Computed values

Calculations on NaAlO2 (Pbca) with HSE06 yield a calculated band gap of 5.71 eV.
Calculations on Ba4N2HCl (R-3m, No. 166) with G0W0 with spin-orbit coupling yield a calculated band gap of 2.08 eV.
Calculations on tetragonal zinc orthotitanate with HSE06 yield a calculated band gap of 4.16 eV. As measured, Zn2TiO4 (cubic inverse spinel, Fd-3m) has an optical gap of 3.44 eV (direct Tauc plot, phase assigned within multiphase powder, diffuse reflectance Tauc plot).
Calculations on (H3O)PbI3 (P63, No. 173) with HSE06 yield a calculated band gap of 3.94 eV.
With DD-r2SCANH, we obtain for scandium sesquisulfide (Sc2S3) (C2/m, No. 12) a calculated band gap of 2.16 eV. Experimentally, Sc2S3 (Fddd) has an optical gap of 2.53 eV (at an unstated temperature, by diffuse reflectance, on a powder).
With r²SCAN, we obtain for Li4FeAs2 (Pma2) a calculated band gap of 0.94 eV.
Calculations on NaCu4As (Cmcm, No. 63) with r2SCAN+rVV10 yield a calculated band gap of 0.00 eV.
Calculations on Tl3NbO4 (Imm2) with r²SCAN yield a calculated band gap of 2.85 eV.
With HSE06, we obtain for scheelite-type silver perrhenate a calculated band gap of 3.42 eV.
Calculations on KMgP (P63/mmc, No. 194) with HSE06 yield a calculated band gap of 1.78 eV.
With PBEsol, we obtain for Sc2Zr3Si3 (P63/mcm, No. 193) a calculated band gap of 0.00 eV.
Calculations on chromium selenide bromide (CrSeBr) (Pmmn, No. 59) with HSE06 yield a calculated band gap of 1.06 eV.
With r2SCAN+rVV10, we obtain for Rb2At6IBr (P1, No. 1) a calculated band gap of 1.51 eV.
Calculations on Al(CN2)F (Pmmm, No. 47) with HSE06 yield a calculated band gap of 3.31 eV.
Calculations on ScAlN2 (P3m1, No. 156) with HSE06 yield a calculated band gap of 4.08 eV.
Calculations on Cu9Ga13S24 (P-4, No. 81) with HSE06+D3 yield a calculated band gap of 1.98 eV.
With r²SCAN, we obtain for ScTaN2 (R-3m, No. 166) a calculated band gap of 0.00 eV.
With r2SCAN+rVV10, we obtain for Li2SnBi (P4/mmm, No. 123) a calculated band gap of 0.00 eV.
Calculations on TaSeS3 (P-1, No. 2) with HSE06 yield a calculated band gap of 0.87 eV.
With HSE06, we obtain for KLiF2 (Pbca, No. 61) a calculated band gap of 8.87 eV.
With DD-RSH-CAM with spin-orbit coupling, we obtain for TlSiH2Br (P21/m) a calculated band gap of 3.38 eV.
With r2SCAN+rVV10, we obtain for CsAgCdSe2 (Cmme, No. 67) a calculated band gap of 2.07 eV.
Calculations on LiCu2TaO4 (C2/c, No. 15) with HSE06 yield a calculated band gap of 3.42 eV.
With DD-RSH-CAM with spin-orbit coupling, we obtain for CaZn2N2 (P-3m1) a calculated band gap of 2.06 eV. As measured, it has a band gap of 1.9 eV (crystalline CaZn2N2, powder, 300 K, optical absorption).
Calculations on Rb2W4O13 (P1, No. 1) with r²SCAN yield a calculated band gap of 2.29 eV.
With r²SCAN, we obtain for Zr2RuN2 (I4/mmm, No. 139) a calculated band gap of 0.00 eV.
With HSE06, we obtain for RbGaO2 (Pbca, No. 61) a calculated band gap of 4.89 eV.
With HSE06, we obtain for Pb3Te2I2 (R-3m, No. 166) a calculated band gap of 1.66 eV.
With LDA, we obtain for Na5F7 (R-3m, No. 166) a calculated band gap of 2.47 eV.
Calculations on YCdTlPb (Pmmm, No. 47) with r²SCAN yield a calculated band gap of 0.00 eV.
With PBE, we obtain for Zr2NbCuZn2 (P4/mmm, No. 123) a calculated band gap of 0.00 eV.
With HSE06, we obtain for ThCdAsN (P4/nmm, No. 129) a calculated band gap of 1.44 eV.